hexagonal BiTe [No. 194]
functional: rSCAN
cell volume per atom: 41.5 A^3/atom
experiment: BiTe (P-3m1): volume = 33.89 Å³/atom (diffraction)

trigonal Na<sub>2</sub>SrSe<sub>2</sub> [No. 164]
functional: r2SCAN
cell volume per atom: 27.7 A^3/atom

tetragonal Cu<sub>4</sub>AgAl<sub>5</sub> [No. 123]
functional: PET-OMat-S (machine-learned potential)
cell volume per atom: 14.0 A^3/atom

MgZnBiSbN4 [Pc], +1% biaxial strain in the (001) plane
functional: PBEsol
cell volume per atom: 14.8 A^3/atom

monoclinic Hf<sub>4</sub>N<sub>5</sub> [No. 12]
functional: PBEsol
cell volume per atom: 12.6 A^3/atom

triclinic Cr<sub>4</sub>Al<sub>11</sub> [No. 2], uniaxial [100] strain of +1.2%
functional: PBEsol
cell volume per atom: 14.5 A^3/atom

orthorhombic Fe<sub>5</sub>PdNi<sub>6</sub> [No. 65], uniaxial [100] strain of -1.5%
functional: EAM (force field)
cell volume per atom: 11.6 A^3/atom

4H-Ge, uniaxial [0001] strain of +2%
functional: PBEsol
cell volume per atom: 23.1 A^3/atom
experiment: unstrained Ge (Fd-3m): volume = 22.64 Å³/atom (298 K, diffraction)

InSnBi [Pnma], +0.5% biaxial strain in the (010) plane
functional: PBEsol
cell volume per atom: 28.4 A^3/atom

cubic Co<sub>2</sub>FeSi [No. 225]
functional: PBEsol
cell volume per atom: 10.7 A^3/atom

monoclinic Cs<sub>2</sub>HgSe<sub>2</sub> [No. 12]
functional: r2SCAN
cell volume per atom: 44.2 A^3/atom
experiment: Cs2HgSe2 (Pbam): volume = 39.83 Å³/atom (100 K, diffraction)

monoclinic PtSi<sub>2</sub>O<sub>4</sub> [No. 14]
functional: rev-vdW-DF2
cell volume per atom: 10.7 A^3/atom

BS [P63/mmc]
functional: rev-vdW-DF2
cell volume per atom: 10.9 A^3/atom

Cd2Sn2HgTe5 [P1]
functional: PBEsol
cell volume per atom: 28.4 A^3/atom

Pb2MgSe3 [Immm], +1% biaxial strain in the (001) plane
functional: LDA
cell volume per atom: 25.5 A^3/atom

CO<sub>2</sub> phase III, uniaxial [100] strain of +1.2%
functional: r2SCAN+D3(BJ)
cell volume per atom: 13.7 A^3/atom
experiment: unstrained CO2 (Pa-3): volume = 14.82 Å³/atom (150 K, diffraction)

wurtzite GeC [No. 186]
functional: PBEsol
cell volume per atom: 11.9 A^3/atom

orthorhombic MgHF [No. 31]
functional: HSE06
cell volume per atom: 10.6 A^3/atom

Au2CuSbS4 [I-42m]
functional: r2SCAN
cell volume per atom: 22.0 A^3/atom

monoclinic Ag<sub>2</sub>HgSiSeTe<sub>3</sub> [No. 8], Cm-type order, 50% pairs of dissimilar atoms
functional: MACE-MPA-0 (machine-learned potential)
remark: doubtful: it relaxed to a cell whose proportions differ from the given one's by over 8%
cell volume per atom: 31.7 A^3/atom

monoclinic TaNb<sub>4</sub>VC<sub>3</sub> [No. 8]
functional: PBEsol
cell volume per atom: 13.3 A^3/atom

PdNb2S6 [C2/m], +1.2% biaxial strain in the (010) plane
functional: r2SCAN+D3(BJ)
cell volume per atom: 19.7 A^3/atom

tetragonal LaPtPb<sub>2</sub>Si [No. 107]
functional: r2SCAN
cell volume per atom: 24.8 A^3/atom

hexagonal Ni<sub>3</sub>N [No. 182], uniaxial [1-100] strain of -0.5%
functional: HSE06
cell volume per atom: 9.6 A^3/atom

orthorhombic Ag<sub>4</sub>InGa [No. 63]
functional: PET-OMAD-S (machine-learned potential)
cell volume per atom: 17.5 A^3/atom

tetragonal Cr<sub>8</sub>Ru [No. 139]
functional: PET-OMat-S (machine-learned potential)
cell volume per atom: 11.9 A^3/atom

trirutile-type MgTa<sub>2</sub>O<sub>6</sub>, (001) biaxial strain, ε = -3%
functional: HSE06
cell volume per atom: 10.9 A^3/atom
experiment: unstrained MgTa2O6 (P42/mnm): volume = 11.38 Å³/atom (diffraction)

hexagonal Sc<sub>3</sub>Ir<sub>2</sub>Mg<sub>3</sub> [No. 189]
functional: PBEsol
cell volume per atom: 19.3 A^3/atom

cubic PbZrO<sub>3</sub> [No. 221]
functional: MACE-MPA-0 (machine-learned potential)
cell volume per atom: 14.9 A^3/atom
experiment: PbZrO3 (Pbam): volume = 14.25 Å³/atom (300 K, diffraction)

Fe2Ir4Au3 [C2/m]
functional: PET-OMat-S (machine-learned potential)
cell volume per atom: 15.1 A^3/atom

rhombohedral strontium gold nitride (Sr8AuN4) [R-3m]
functional: r2SCAN
cell volume per atom: 28.6 A^3/atom

AlGeP [P3m1]
functional: PBEsol
cell volume per atom: 21.3 A^3/atom